crystal; space group; case; method; result; expt.
GeSi₅; No. 156; at 0.5 GPa; M11; calculated minimum direct band gap 6.229 eV; -
cadmium zinc oxide CdZn₆O₇; No. 160; -; HISS+SOC; calculated minimum direct band gap 2.382 eV; -
MgSc₂GeO₆; No. 146; same cell size and shape as MgSc₂SnO₆; HSE06; calculated minimum direct band gap 5.538 eV; -
MgZn3O4; Cmmm; -2.4% uniaxial strain along [100], other dimensions held; PBE0; calculated minimum direct band gap 4.022 eV; Mg0.25Zn0.75O (alloy, wurtzite, P63mc): band gap = 3.8 eV (film, 300 K, optical absorption)
In4Se5S; Cm; +2.4% uniaxial strain along [010], other dimensions held; HSE06+D3(BJ); "calculated minimum direct band gap 1.176 eV; strain energy per atom 4.525 meV per atom; uniaxial stress σ (positive in tension) 2.432 GPa"; -
ordered In₀.₈Al₀.₂As; No. 119; -; HSE06; calculated minimum direct band gap 0.749 eV; -
BaMgBO₃F; No. 174; -; r2SCAN0; calculated minimum direct band gap 7.899 eV; -
Ba₂ZrGeO₆; No. 123; same cell size and shape as Ba₂ZrSnO₆; B1WC; calculated minimum direct band gap 2.880 eV; -
potassium gold iodide K₂AuI; No. 225; -; WC; calculated minimum direct band gap 2.351 eV; -
gallium aluminum nitride Ga₂AlN₃; No. 156; -; WC; calculated minimum direct band gap 2.244 eV; Ga2AlN3 (alloy, P63mc): band gap = 4.09 eV (film, photoluminescence peak)
tin chloride SnCl₄; No. 15; at 3 GPa; B3PW91; calculated minimum direct band gap 4.657 eV; -
barium zirconium titanium selenide Ba₂ZrTiSe₆; No. 225; -; HSE06; calculated minimum direct band gap 0.284 eV; -
cesium magnesium lead selenide Cs₂MgPbSe₄; No. 121; same cell size and shape as Cs₂MgPbTe₄; HSE06; calculated minimum direct band gap 1.884 eV; -
BiP3O4F4; P1; -; DD-PBE0+SOC; calculated minimum direct band gap 4.921 eV; -
K4CdAs2; R-3m; on the lattice of K4CdP2; LDA; calculated minimum direct band gap 0.738 eV; -
ordered AlI₀.₅Br₀.₅; No. 12; -; HISS+SOC; calculated minimum direct band gap 1.608 eV; -
LuFClI; No. 160; same cell size and shape as LaFClI; HSE06+D3(BJ); calculated minimum direct band gap 4.389 eV; -
BN; No. 216; uniaxial [001] strain of +2.4%; Hartree-Fock; calculated minimum direct band gap 19.12 eV; BN (hexagonal (h-BN), P63/mmc): smallest direct gap = 6.45 eV (film, doped, 300 K, photocurrent excitation spectroscopy)
AgInTe2; I-42m; +0.5% biaxial strain in the (110) plane; evGW0@r2SCAN; calculated minimum direct band gap 1.946 eV; unstrained AgInTe2 (I-42d): smallest direct gap = 1.12 eV (300 K, absorption)
magnesium cadmium zinc oxide MgCdZn₂O₄; No. 119; (001)-plane biaxial strain: +3%, cell clamped out of plane; LDA (VWN); calculated minimum direct band gap 1.610 eV; -
TiGe₃C₄; No. 156; -; GFN1-xTB (tight binding); calculated minimum direct band gap 1.296 eV; -
MgB₂C₂; No. 58; at 5 GPa; HSE06; calculated minimum direct band gap 2.612 eV; -
zinc telluride ZnTe; -; uniaxial [111] strain of +1.5%; rMS-RPBEl; calculated minimum direct band gap 1.265 eV; unstrained ZnTe (zinc blende, F-43m): band gap = 2.25 eV
ordered AlP₀.₅Sb₀.₅; No. 160; -; PBEsol; calculated minimum direct band gap 0.399 eV; -